monoclinic Cs1 Hg4 K3 Sb4 (space group P2/m) | PBEsol | theoretical bandgap energy: 0.00 eV
monoclinic Al1 As2 Ga1 In2 Sb2 (space group Pm), 1 + 1 superlattice | PBE | theoretical bandgap energy: 0.00 eV
trigonal Ga1 In3 S2 Se1 Te1 (space group P3m1), 1 + 1 superlattice | LDA | theoretical bandgap energy: 0.42 eV
alpha-SnS (space group Pnma) | LDA | theoretical bandgap energy: 0.73 eV [experiment: band gap = 1.08 eV (orthorhombic)]
tetragonal Cd1 Te2 Zn1 (space group I-42d) | GLLB-SC | theoretical bandgap energy: 1.71 eV
orthorhombic O4 Sn1 Ti1 (space group Cmmm), 1 + 1 superlattice | WC | theoretical bandgap energy: 1.57 eV
monoclinic Cd4 S1 Se2 Te1 (space group P2/m), 2 + 2 superlattice | LAK | theoretical bandgap energy: 0.00 eV
RhSi (space group Pnma) | HSE06 | theoretical bandgap energy: 0.00 eV
tetragonal Ge1 Hf2 S2 Si1 (space group P-4m2) | HSE06 | theoretical bandgap energy: 0.00 eV
FeB-type TiSi (space group Pnma) | rSCAN | theoretical bandgap energy: 0.00 eV [experiment: band gap = 0 eV (metallic, no gap)]
orthorhombic Ba1 O6 Sr1 Ti1 Zr1 (space group Pmm2), 2 + 2 superlattice | PBE0 | theoretical bandgap energy: 4.64 eV
In1 S1, 2D sheet, two layers, parallel, S over S | HSE06 | theoretical bandgap energy: 2.42 eV
orthorhombic Hf1 O4 Zr1 (space group Pmma), 2 + 2 superlattice | HSE06@PBE | theoretical bandgap energy: 6.00 eV
hexagonal Br3 Cl3 La1 Y1 (space group P-6), 1 + 1 superlattice | PBEsol | theoretical bandgap energy: 3.44 eV
H2CaCdO2Cl2 (space group P3m1), 1 + 1 superlattice | HSE06@PBE | theoretical bandgap energy: 4.74 eV
In2B2N2SbAs (space group R3m), 1 + 1 superlattice | PBE | theoretical bandgap energy: 0.00 eV
GaSe, sheet, two layers, turned 180°, Se over Se | PBE+D3(BJ) | theoretical bandgap energy: 1.66 eV
Bi2 S1 Te2, 2D sheet, two layers, parallel, Te over S | PBE+D3(BJ) | theoretical bandgap energy: 0.56 eV
MnFeW2Si4 (space group Pmc21), 2 + 2 superlattice | PBE | theoretical bandgap energy: 0.00 eV
hexagonal N6 Nb1 Ta4 V1 (space group P-6), 2 + 2 superlattice | PBEsol | theoretical bandgap energy: 0.00 eV
WSeS (space group R3m), 4 + 4 superlattice | GFN1-xTB (tight binding) | theoretical bandgap energy: 1.00 eV [experiment: WSeS (P3m1): optical gap = 1.84 eV (film, 1 layer, photoluminescence band centre)]
VTeSe, sheet, two layers, turned 180°, Se over V | PBE | theoretical bandgap energy: 0.00 eV
trigonal C1 Hf1 Mo1 N1 (space group P-3m1), 4 + 4 superlattice | optB88-vdW | theoretical bandgap energy: 0.00 eV
monoclinic Al1 Ge1 La2 Pt4 Si2 (space group P2<sub>1</sub>/m), 2 + 2 superlattice | PBE | theoretical bandgap energy: 0.00 eV
trigonal Mg1 O2 Zn1 (space group P3m1), 3 + 3 superlattice | PBE | theoretical bandgap energy: 1.40 eV [experiment: Mg0.5Zn0.5O (alloy): band gap = 4.5 eV (film)]
Br1 C1 Ga1, 2D sheet | PBE+D3(BJ)+SOC | theoretical bandgap energy: 0.00 eV
trigonal Mo2 S1 Se1 Te2 (space group P3m1) | PBE+D3(BJ) | theoretical bandgap energy: 0.39 eV
trigonal Mg2 N2 Sr1 (space group P-3m1) | PBE | theoretical bandgap energy: 1.73 eV
tetragonal Br1 Cl1 Cs1 I1 Sn1 (space group P4/mmm), 1 + 1 superlattice | HSE06@PBE | theoretical bandgap energy: 0.77 eV
Sn2S2TeSe (space group P3m1), 2 + 2 superlattice | HSE06 | theoretical bandgap energy: 0.00 eV
NiAs-type NiBi (space group P63/mmc) | r2SCAN | theoretical bandgap energy: 0.00 eV [experiment: band gap = 0 eV (B8_1, a metal, no gap)]
In1 Te1, 2D sheet | HSE06 | theoretical bandgap energy: 2.23 eV